With DFT-r2SCAN, we obtain for seifertite (SiO2) (Pbcn, No. 60) an average volume per atom of 8 Å³ per atom. Experiment gives SiO2 (P3121) a volume of 12.58 Å³/atom (diffraction).
Calculations on CaB3N (P4/mbm) with DFT-HSE06 yield a theoretical smallest direct band-gap energy Eg,dir of 0.50 eV.
With DFT-HSE06, we obtain for NaSr2Y2Ge2O8(AsO4) (I41/acd) a net spin moment of 0.0 Bohr magnetons per atom.
Calculations on CsZrTe2 (R-3m, No. 166) with r²SCAN+rVV10 (remark: the magnetic order is undecided) yield a net spin moment of 0.1 Bohr magnetons per atom.